Simulation summary

Sc$_{2}$PdAu(110) surface (P4/mmm), thickness t = 9.4 Å by r²SCAN+SOC (remark: doubtful) => DOS near E$_{F}$ (about ±0.2 eV) 0.757 states/eV per atom
KIrSe$_{2}$ (R$\bar{3}$m) by PET-OMAD-S (machine-learned potential) => lowest optical phonon frequency at Γ (imaginary shown as negative) 100.5 cm-1
CsKS(100) surface (P4/nmm), thickness t = 12.6 Å by MVS => valence band maximum below the vacuum level 3.11 eV
La2W3O12 (C2/c), Fe substituting for W (4-fold site), 1 in 6 by r2SCAN => total spin moment m$_{s}$ of the cell 2 μ_B, maximum spin magnetic moment on a single atom 1.320 μ_B
Ag$_{6}$Al (R$\bar{3}$), V$_{Al}^{0}$ center, 28 atoms/cell by HSE06 => DOS near E$_{F}$ (about ±0.4 eV) 0.250 states/eV per atom
MoWO$_{3}$ (R3c) by PBEsol => DOS near E$_{F}$ (about ±0.4 eV) 0.145 states/eV per atom, excess enthalpy over a mechanical mixture of R$\bar{3}$c Mo$_{2}$O$_{3}$ and R$\bar{3}$c W$_{2}$O$_{3}$ -10.09 meV per atom
MoPt$_{3}$ (P4/mmm), Re$_{Mo}$ center, 1 of 9 replaced by PBEsol => DOS near E$_{F}$ (about ±0.4 eV) 0.801 states/eV per atom
Ti$_{3}$MoRh$_{2}$ (P4/mmm) by HSE06 (remark: doubtful: it includes the strain energy of another functional's geometry) => ΔE$_{f}$ -0.74 eV atom⁻¹
CaLa$_{2}$YIn$_{8}$ (R3m) by mBEEF (remark: doubtful: it includes the strain energy of another functional's geometry) => ΔE$_{f}$ -0.54 eV atom⁻¹
ordered Mg$_{0.25}$Cd$_{0.5}$Zn$_{0.25}$Te$_{0.25}$S$_{0.75}$ (Cm) by HSE06 => cell volume per atom 25.6 Å^3/atom
VSn (I4/mmm), (001) surface, 22.3 Å film by PET-MAD-S 1.6 (machine-learned potential) => surface formation energy 0.60 J/m²
Tl$_{2}$CrF$_{6}$ (P$\bar{3}$m1) by r2SCAN => DOS near E$_{F}$ (about ±0.2 eV) 0.519 states/eV per atom, spin polarization ratio near the Fermi energy 100 %, maximum spin magnetic moment on a single atom 1.874 μ_B
Al$_{5}$NP$_{4}$ (Imm2) by PBEsol => hole effective mass (harmonic mean over directions) 0.430 m_e
YLu$_{5}$Al$_{2}$N$_{2}$ (I4/mmm) by MACE-MPA-0 (machine-learned potential) => K$_{0}$ 94 GPa
Zr$_{2}$NbPd(110) surface (P4/mmm), thickness t = 7.1 Å by HISS => theoretical E$_{gap}$ 0.00 eV
rutile-type ZrO$_{2}$ by evGW0@r²SCAN => theoretical E$_{gap}$ 5.55 eV; vs lab value: ZrO2 (P21/c): band gap = 5.5 eV
La$_{6}$As$_{2}$P$_{3}$Se (P$\bar{1}$), V$_{P}^{0}$ center (site 1 of 2), 36-atom supercell, referenced to the pure elements by HSE06 (remark: doubtful: it includes the strain energy of another functional's geometry) => energy of formation 4.07 eV
ordered CoGa$_{0.2}$Al$_{0.8}$(110) surface (P4/mmm), thickness t = 4.0 Å by r2SCAN => maximum spin magnetic moment on a single atom 1.574 μ_B
InGa7P2As6 (Cmm2), neutral As vacancy (site 2 of 3), 32-atom cell by optB88-vdW (remark: doubtful) => total spin moment m$_{s}$ of the cell 0.401 μ_B, maximum spin magnetic moment on a single atom 0.076 μ_B
Ruddlesden–Popper Sr3Ti2O7 (I4/mmm), Na substituting for Sr (12-fold site), 1 in 6 by PBEsol => energy of substitution 4.73 eV
Cr2Se2ClI (Pmm2) by r²SCAN+rVV10 => magnetic moment per atom 1.00 μ_B/atom
Zn$_{3}$CuSn$_{3}$SiP$_{8}$ (C2) by PBEsol => cell volume per atom 21.0 Å^3/atom
RbKPtTe$_{2}$(100) surface (Imm2), thickness t = 4.0 Å by r2SCAN => WF 3.80 eV
Hf$_{2}$TaTe$_{6}$ (C2/m), atomically thin sheet, 2 monolayers by LDA => WF 4.77 eV
A15 Cr$_{3}$Rh (Pm$\bar{3}$n), Fe$_{Rh}$ center, 1 of 8 replaced by GAM => DOS near E$_{F}$ (about ±0.4 eV) 1.468 states/eV per atom, spin polarization ratio near the Fermi energy 10.88 %, total spin moment m$_{s}$ of the cell 16.41 μ_B, maximum spin magnetic moment on a single atom 3.059 μ_B
YScGe$_{2}$(010) surface (Pmc2$_{1}$), thickness t = 5.6 Å by BLYP => WF 3.06 eV
NaMgCuF6 (P312) by PBEsol => magnetic moment per atom 0.22 μ_B/atom
SrLaGa$_{2}$(010) surface (P2$_{1}$/m), thickness t = 10.8 Å by HSE06 => WF 2.95 eV
Zr2AuC (Cmcm), (001) surface, 9.3 Å film by PBEsol => DOS near E$_{F}$ (about ±0.2 eV) 0.738 states/eV per atom
MgCdZnSe$_{3}$ (P3m1), P$_{Se}$ center (next to 1 Cd and 3 Mg), 1 of 12 replaced by r²SCAN+D3(BJ) => energy of substitution 2.90 eV
ordered In$_{0.8}$Ga$_{0.2}$P(100) surface (I$\bar{4}$), thickness t = 18.3 Å by PET-MAD-S 1.6+D3(BJ) (machine-learned potential) => surface formation energy 1.24 J/m²
NiSbTe(001) surface (P2$_{1}$3), thickness t = 6.3 Å by N12 => DOS near E$_{F}$ (about ±0.2 eV) 0.810 states/eV per atom